{"formula": "Heusler Mn2VGa", "sg": "Fm-3m", "xc": "HSEsol", "mean atomic volume [Å³ per atom]": 14, "expt.": "volume = 14.15 Å³/atom (diffraction)"}